crystal; space group; method; cell volume per atom [Å³ per atom]; experimental value
orthorhombic Cs2Hg3S4; #72; DFT (LDA); 27.2; volume 29.19 Å³/atom (293 K, diffraction)
dhcp La; #194; AM05; 34.5; volume 37.42 Å³/atom (diffraction)
monoclinic CdSiO3; #14; MS2; 12.7; volume 12.62 Å³/atom (293 K, diffraction)
tetragonal Heusler Rh2FeSn; -; vdW-DF3-opt2; 14.9; -
rock-salt CsH; Fm-3m; PET-MAD (a learned potential that was trained on r2SCAN), at its own relaxed structure and not DFT's; 32.4; volume 32.40 Å³/atom (diffraction)
CdSnP2 chalcopyrite; -; DFT-r2SCAN; 25.5; -
pyrochlore Yb2Ti2O7; -; PBE+D3; 11.5; volume 11.68 Å³/atom (diffraction)
AlH3; R-3c; BEEF-vdW; 9.0; AlH3 (Pnnm): volume 9.52 Å³/atom (293 K, diffraction)
tetragonal Mn2B; I4/mcm; revTPSS; 8.7; volume 9.29 Å³/atom (diffraction)
Cr2GaC; P63/mmc; DFT-PBE; 11.2; -
orthorhombic ZnSiN2; Pna21; DFT-r2SCAN; 10.2; -
monoclinic HfB2O5; #14; r2SCAN, at 300 K with vibrations; 8.6; -
monoclinic Pb2O3; #14; SCAN; 15.5; volume 15.28 Å³/atom (diffraction)
beta-KBiSe2; -; optB88-vdW; 30.5; volume 30.22 Å³/atom (298 K, diffraction)
Ge; -; PBE0; 22.9; volume 22.64 Å³/atom (298 K, diffraction)
orthorhombic Ba3Ho2P4S16; #60; rVV10; 25.1; volume 24.58 Å³/atom (293 K, diffraction)
NbMn2 Laves phase; -; B3LYP; 16.4; -
phenakite-type Li2BeF4; -; MACE-MPA-0 (a learned potential that was trained on PBE), at its own relaxed structure and not DFT's; 11.7; volume 10.82 Å³/atom (diffraction)
monoclinic MnB4; #14; rev-vdW-DF2; 7.2; MnB4 (C2/m): volume 7.33 Å³/atom (diffraction)
CaAl4O7; C2/c; vdW-DF2; 13.1; volume 12.32 Å³/atom (diffraction)
CaMn2O4; Pbcm; BLYP; 11.9; volume 10.89 Å³/atom (293 K, diffraction)
tetragonal CsAuBr3 perovskite; -; rev-vdW-DF2; 33.8; -
K2Zn(CN)4; Fd-3m; RPBE; 24.9; volume 22.41 Å³/atom (diffraction)
rutile-type MnF2; -; vdW-DF3-opt2; 13.1; volume 13.11 Å³/atom (diffraction)